Crystal, Symmetry, experiment, Theory, Bulk modulus [GPa]
Mg5Au3In, P63/mcm, -, r²SCAN, 72
Nb5GaSn2, I4/mcm, -, r²SCAN, 168
MgFeIrO6, P-31c, -, r²SCAN+U, 168
NaMo3Se3, P63/m, -, r²SCAN, 40
VNi5, C2/m, -, r²SCAN, 234
Ir3Ge7-type Mo3Sb7, -, "bulk modulus 117 GPa (300 K, resonant ultrasound spectroscopy)", r²SCAN, 116
B2TeO5, C2/c, -, r²SCAN+rVV10, 24
Pt4AuZn5, P4/mmm, -, r²SCAN, 178
Ba4SnS5, I4, -, r²SCAN+rVV10, 44
Hf2PdPtSn2, Pm, -, r²SCAN, 143
Al2GeO4(OH)2, C2/c, -, r²SCAN, 129
Mg3BN3, P63/mmc, -, r²SCAN, 108
NaNpO2(CO3), Pmn21, -, r²SCAN, 42
Rh6Pt, C2/m, -, r²SCAN, 282
Ba2PdHfO6, Fm-3m, -, r²SCAN, 168
Hf2ZrTaN4, P2/m, -, r²SCAN, 291
C4H4CdN6S4, C2/c, -, r²SCAN+rVV10, 21
Fe5Rh3, Im-3m, -, r²SCAN, 209
Ca8Ga2Si, C2/m, -, r²SCAN, 28
C7H6N6O2, P-1, -, r²SCAN+rVV10, 18
ZrTiO4, P21/c, "ZrTiO4 (columbite-type (alpha-PbO2), disordered cations, Pbcn): bulk modulus 144 GPa (ceramic, 300 K, high-pressure x-ray diffraction)", r²SCAN, 219
Fe2MnGe, P4/mmm, -, r²SCAN, 166
Sr2Ir2Zn, Immm, -, r²SCAN, 81
SeS, P1, -, r²SCAN+rVV10, 18
Ni2RhZn4, I4/mmm, -, r²SCAN, 147
Co2FeSi, Fm-3m, -, r²SCAN, 227
BaMgAu2Sn, I-4m2, -, r²SCAN, 61
Ti5Ge, P-62m, -, r²SCAN, 123
SmNi2B2, C2/c, -, r²SCAN, 169
Y2CoRhZn, Imm2, -, r²SCAN, 95
CuNiCo4S8, F-43m, -, r²SCAN, 109
Y4Au3In, P4/mmm, -, r²SCAN, 84